second transition state in the aqueous cleavage of the Y-O bond of Y(OH)2(H2O)-OSi(OH)3 (a cluster model of a silicate of Y) by F⁻, 3 further explicit waters, etchant at 1 mol/L, a path on which the metal first binds the new group; at this point: 2 H transfers by ωB97M-V/SMD//B3LYP-D4 -> WBI of the Y–O bond to the leaving group 0.25, intrinsic atomic orbital partial charge on the central yttrium atom 1.45 e, IAO charge on the leaving O -0.92 e
Si, O-N pair (O_{i}–N_{Si}), charge +1, Cs symmetry, local vibrational mode: the 3rd highest of 3 by HSE06 at r²SCAN's lattice -> harmonic frequency calculated in the 64-atom host supercell with one k-point 572 cm⁻¹
bare Cu(100), ordered monolayer of the phosphonic acid C8H19O3P (R-PO(OH)2 → RPO3* + H2, R = octyl), 3.94 molecules per nm², 1 per cell by r²SCAN+rVV10 on rev-vdW-DF2 geometries (remark: this kind of calculation missed its lab check; such changes were mostly too negative) -> work function change upon coating -0.03 eV
β-Si3N4(0001) surface with 6.0 NH2 and 6.0 NH groups per nm², N atom (in H6HfN3; bonded to 2 H and Hf; accepting an H bond from N; one of 3 alike) of the adsorbed product of the step N-Hf(NH2)2(NEtMe)* + NH3 → N-Hf(NH2)3* + HNEtMe (earlier: Hf(NEtMe)4 binds at N-H and loses NEtMe as HNEtMe, then NH3 replaces the grafted group's NEtMe with NH2, releasing HNEtMe (twice)), at a coverage of 0.67/nm² by HSE06 ΔSCF on r²SCAN+rVV10 geometries (remark: its lab check passed, but had no case like this; the product may have lower forms) -> N 1s XPS peak position on a binding-energy scale zeroed at the adsorbate-free surface's vacuum level and calibrated with one measured line 401.29 eV, N 1s core-level shift with respect to the substrate line 0.86 eV
AlN (wurtzite), Mg content 16.7% and Hf content 16.7% of cation sites, stress-free, Al32Mg8Hf8N48 SQS supercell, one configuration by r²SCAN+rVV10 -> effective coordination number of aluminum 3.9, average bond length of Al 1.902 Å, effective coordination number of magnesium 3.9, average bond length of Mg 2.060 Å, effective coordination number of hafnium 4.0, average bond length of Hf 2.042 Å
amorphous SiO2 with 4.1×10¹⁴ OH/cm², reaction O-[C4H12NSi]* + HfCp2Me2 → O-Hf(C5H5)2Me* + [C4H12NSi]Me (HfCp2Me2 = bis(cyclopentadienyl)dimethylhafnium) at a full inhibitor layer of bis(dimethylamino)dimethylsilane (bound by SiMe2(NMe2)2 + H* → SiC4H12N* + C2H7N; 2.1 per nm²), A = 1.45 nm² per cell by optB88-vdW//r²SCAN+rVV10 (remark: not checked against measurements; a higher saddle may lie on the way; from a constrained structure, not a true saddle; one patch of a glass that a learned potential made; the slab has a lower form) -> apparent activation energy relative to the separated reactants 1.75 eV, E_a from the adsorbed state 2.89 eV
InGaZnO4 (P2/m), Li on Zn's site, with its cations ordered, in its lowest form at each charge by HSEsol (remark: not checked against measurements) -> relaxation volume in charge state 0 -0.6 Å3
monoclinic Ga2O3, Cu at the Ga position, charge 0, spin 1, on the Ga site with 6 O at a mean 2.00 Å, about Cs symmetry, nucleus: O with 2 Ga at 1.84 to 1.94 Å and 1 Cu at 1.97 Å, 1.97 Å from the atom with the most spin, mean of 2 alike by hybrid DFT (HSE06) -> smallest-magnitude principal value of the ¹⁷O hyperfine tensor -15.7 MHz, ¹⁷O HFC principal value A_ii (second largest in magnitude) -15.9 MHz, principal component of A(¹⁷O) with the largest absolute value -61.3 MHz, core correction A_1c to the ¹⁷O Fermi-contact hyperfine coupling 12.1 MHz
the reaction MoCl4* + H* → MoCl3* + HCl* on Mo(110) precovered with 5.3 H per nm², 1.12 nm² cell by rev-vdW-DF2 (remark: this method missed its lab check on clean surfaces' barriers; it may split as it lands; no saddle, and the path may rise further) -> maximum energy along the proposed reaction path, relative to the separately adsorbed reactants 2.54 eV
TaAl3 (I4/mmm, #139), hop of a host Al atom into an adjacent Al vacancy, Al(4d) → equivalent Al(4d) in the Al3Ti-type (D0_22) structure, d = 2.71 Å, jump vector (-0.5, -0.5, 0) in units of a, b, c by RPBE + a wind-force scattering model (remark: the same calculation in r2SCAN missed its lab check; may be far off, as the crystal has few carriers; its sign is often wrong in transition metals) -> electromigration wind-force coefficient K, Z*_wind × ρ, with j parallel to the jump vector (negative = force in the direction of electron flow) -64 uOhm cm
clean (110) facet of W, reaction [C6H5N]H* + Mo(NMe2)4 → [C6H5N]Mo(NMe2)3* + HNMe2 (Mo(NMe2)4 = tetrakis(dimethylamido)molybdenum) at a full inhibitor layer of aniline (bound by aniline → C6H6N* + ½ H2; 2.0 per nm²), 1.48 nm² surface unit cell, gas-phase pressure of 10 Pa by transition-state theory on optB88-vdW//r²SCAN+rVV10 (remark: not checked against measurements; with estimated vibrations) -> log10(k/s⁻¹) from the adsorbed state at 250 °C -1.1
hydroxylated (-111) surface of monoclinic ZrO2, with 4.5 bridging OH groups per nm², H2O adsorbed on a full inhibitor layer of (dimethylamino)trimethylsilane (bound by SiMe3(NMe2) + H* → SiC3H9* + C2H7N; 3.0 per nm²), 1.33 nm² surface unit cell, gas-phase pressure of 10 Pa by transition-state theory on optB88-vdW//r²SCAN+rVV10 (remark: r2SCAN+rVV10 missed its lab check on layers' densities and losses) -> log10 of the fractional coverage of physisorbed or chemisorbed intact molecules in equilibrium with the gas at 250 °C, not counting reactions -5.5
the reaction C2H2* → CHC* + H* on Al/Rh-terminated RhAl(110) by optB88-vdW//rev-vdW-DF2 (remark: not checked against measurements) -> reaction energy with each species adsorbed separately 0.48 eV
a-InGaZnO (In:Ga:Zn = 2:1:1), In atom (bonded to 4 O and 2 H; to 5 O without the defect; 1.84 Å from the defect) at an O vacancy holding two H (charge 0; as two H on metals; the missing O was bonded to 1 In, 1 Ga and 2 Zn; nearest metals In at 1.9 Å, Ga at 2.0 Å, Zn at 2.1 Å, Zn at 2.2 Å and Zn at 3.6 Å) by LAK on r²SCAN geometries (remark: such values missed their lab check, which had only other elements; a learned potential made the glass) -> indium-115 quadrupolar coupling C_Q -216 MHz
clean w-ZnO(10-10), ligand transfer O* + Hacnac → O-H* + acnac* (acnac = 4-iminopent-2-en-2-olate), which hands acnac to a top Zn atom (originally bonded to 3 O), surface area of 1.34 nm² per cell by ωB97M-V//r²SCAN+rVV10 (remark: not checked against measurements) -> E_ads of the reactant prior to reaction (more negative = stronger binding) -1.82 eV, reaction energy ΔE_r from the isolated reactants to the product -1.72 eV, reaction energy (from the separated reactants to the product, in the surface's lowest form found) -2.23 eV
NiSi (Pnma, #62), (1 0 2) surface, outer planes as cut: Ni/Si/Ni/Si2 at depths of 0.0/0.5/0.6/0.9 Å, axes: 5.2 × 3.4 × 5.6 Å by RPBE//rev-vdW-DF2 (remark: not checked against measurements) -> workfunction 4.48 eV; vs measured: NiSi (Pnma): work function 4.82 eV
SiF3I(a) → SiF3(a) + I(a) on the Si-terminated (10-12) face of TaSi2 by r²SCAN+rVV10//rev-vdW-DF2 (remark: not checked against measurements; the surface itself rearranges) -> reaction energy with each species adsorbed separately -1.34 eV
oxygen vacancy with added hydrogen near the interface between Al2O3 and (001) silicon, 0.2 Å into the amorphous Al2O3 from interface 1, the upper (001) face of Si against Al2O3 by DFT (r2SCAN) (remark: one site in one model; its depth differs with its charge; not checked against measurements) -> binding energy referenced to a single H atom in vacuum (n-type limit with E_F at the Si CBM, positive for exothermic binding) 1.80 eV
Pca2_1 Hf0.5Zr0.5O2 (111) slab in vacuum (5 cation layers), polar axis along c, alternating Hf and Zr planes, clean surfaces by r²SCAN on r²SCAN+rVV10 geometries (remark: not checked against measurements; includes the effect of the field from its faces' net charge) -> surface excess energy per unit area relative to the parent crystal, averaged over both sides 1.414 J m-2, energy with respect to the bulk monoclinic (P21/c) phase 455.1 meV per cation
vacuum-separated HfO2 (-111) slab containing 6 cation layers and constructed from the monoclinic structure (space group P21/c), no surface passivation, Dy incorporated on Hf sites of the second cation layer from the top, 2 per 44 Å² cell along with 1 oxygen vacancy by r²SCAN+rVV10 (remark: not checked against measurements; the k-mesh can miss a band edge; 4f levels left out) -> ionisation energy at the face closer to the dopants 6.34 eV, ionization energy (IE) on the side opposite the dopants 6.40 eV, dopant-side electron affinity 2.50 eV, electron affinity of the far surface 2.56 eV, theoretical band-gap energy (counting any surface states) 3.84 eV
H-free amorphous silicon oxycarbide with 9 at.% C (Si42C10O64 model), reaction Si-C + NH3 → Si-NH2 + H-C of one molecule with one Si-C bond, at one 2.05 Å bond picked for a low transition state, with the attacked Si bonded to 2 O and 2 C, and the leaving C to 4 Si at angles of 100°, 101° and 113° to the bond, in the product by r²SCAN+rVV10 (remark: the glass is a bond-switching model) -> atoms-in-molecules (AIM) charge on the Si undergoing attack 3.08 e, Bader effective charge of the departing C atom -2.14 e, Bader charge on the N atom of the molecule -1.61 e, atoms-in-molecules (AIM) net charge of the transferred hydrogen 0.06 e
amorphous TiO2 with 4.1 OH per nm², reaction O-H* + Ti(NMe2)4 → O-Ti(NMe2)3* + HNMe2 (Ti(NMe2)4 = tetrakis(dimethylamido)titanium) at a full inhibitor layer of aniline (bound by aniline + OH* → C6H6N* + H2O; 2.7 per nm²), 1.46 nm² cell by optB88-vdW//r²SCAN+rVV10 (remark: not checked against measurements; a surface atom is drawn up, over an unknown barrier; one patch of a glass that a learned potential made) -> ΔE_rxn (separated reactants → adsorbed products) -1.82 eV, reaction energy including product desorption, relative to the separated reactants -0.54 eV
Co3B (Pnma, #62) by r²SCAN+rVV10//rev-vdW-DF2 (remark: only collinear orders in a small cell were searched) -> total magnetic moment per formula unit 4.26 μ_B, maximum on-site magnetic moment 1.45 μ_B; vs measured: ordered moment 1.116 μB (for Co, saturation magnetization)
P diffusion toward the bulk at the Ir(111) surface, 1.7 P atoms/nm², from its most stable site on the surface to that 2.15 to 4.3 Å deep by BEEF-vdW on rescaled rev-vdW-DF2 geometries (remark: not checked against measurements; the saddle leads to a state with a displaced host atom) -> overall activation barrier E_a (not ZPE-corrected) 5.06 eV
gas-phase dissociative electron attachment e⁻ + ZrCl3(OSiMe3) → ZrCl2(OSiMe3)⁻ + Cl by B2GP-PLYP-D3(BJ)//ωB97X-D3(BJ) (remark: not checked against measurements) -> minimum energy thermochemically required for the reaction at 0 K 4.05 eV
Ru(0001)-(2×2)-O (0.25 ML, hcp sites), reaction Hf(NEtMe)4 → Hf(NEtMe)3* + NEtMe* (Hf(NEtMe)4 = tetrakis(ethylmethylamido)hafnium), 1.01 nm² surface unit cell, gas-phase pressure of 10 Pa by transition-state theory on rev-vdW-DF2//r²SCAN+rVV10 (remark: this method missed its lab check on sticking probabilities; crowded by its periodic images; the product can fall back, so it assumes a further step that takes 1 s) -> log10 of the site-normalised net rate (s⁻¹) at 150 °C, parallel reactions not considered 1.5, log10 of the site-normalised net rate (s⁻¹) at 250 °C, parallel reactions not considered 1.3, log10 of the site-normalised net rate (s⁻¹) at 350 °C, parallel reactions not considered 0.7, log10 of the site-normalised net rate (s⁻¹) at 450 °C, parallel reactions not considered -1.9
TiN(111) ending in a complete oxygen layer at the would-be nitrogen sites, with every third O atom bonded to H, acetic acid adsorbed, A = 0.93 nm² per cell by optB88-vdW//r²SCAN+rVV10 (remark: not checked against measurements) -> E_ads of the molecule (negative = bound) -0.97 eV
B2 YMg (Pm-3m), r2SCAN structure by DFT (PBEsol) -> ρ₀λ product (constant mean free path approximation) 11.7 ×10⁻¹⁶ Ω m²
GaSb, C at the Ga position, q = +1 by DFT (PBEsol) -> radial distance R of the 4 nearest Sb atoms from C 2.31 Å
gaseous CoF(CO)3⁺, quartet, cation of: tricarbonylfluorocobalt by ωB97X-D3(BJ) (remark: a ground state's spin is unsure) -> cobalt–fluorine distance 1.732 Å, Co–C distance (center to ligand) 2.096 Å, ∠C–Co–C 109 degrees, angle between the Co–C and Co–F bonds 110 degrees
a-InGaZnO (In:Ga:Zn = 3:2:1), O atom (bonded to 3 In; 3.08 Å from the defect) at an O vacancy holding one H (charge +1; as H on metal; the missing O was bonded to 2 In, 1 Ga and 1 Zn; nearest metals Ga at 1.9 Å, Zn at 2.5 Å, In at 2.7 Å, In at 3.1 Å and In at 3.6 Å) by LAK on r²SCAN geometries (remark: such values missed their lab check; a learned potential made the glass) -> nuclear quadrupole coupling constant C_Q of ¹⁷O 4.76 MHz
bare Co(0001), reaction [C6H5N]H* + Hf(NMe2)4 → [C6H5N]Hf(NMe2)3* + HNMe2 (Hf(NMe2)4 = tetrakis(dimethylamido)hafnium) at a full inhibitor layer of aniline (bound by aniline → C6H6N* + ½ H2; 2.0 per nm²), less one molecule per cell,, 1.47 nm² cell, gas at 10 Pa by transition-state theory on rev-vdW-DF2//r²SCAN+rVV10 (remark: not checked against measurements; with estimated vibrations) -> Arrhenius activation energy at 250 °C, relative to the adsorbed state 0.61 eV, log10(k/s⁻¹) from the adsorbed state at 250 °C 4.0, log10 of the reverse rate constant in s⁻¹ at 250 °C 4.8, log10 of the reactive uptake coefficient at 250 °C -6.1